Simulation summary

Compound & Symmetry & Theory & Result & experiment \\
\hline
Ba2AlTaO6 & P4/mmm & MACE-MPA-0 (machine-learned potential) & average volume per atom 13.4 Å3/atom & - \\
thortveitite-type cadmium diarsenate & - & DFT (PBEsol) & a 6.983 Å; b-axis length 9.097 Å; c-axis length 4.906 Å; density ρ 5.293 g/cm^3; avg. NN distance rNN 1.800 Å; conventional-cell β 101.6 degrees & a = 6.945, b = 9.037, c = 4.853 Å (X-ray diffraction, on the paper's own axes) \\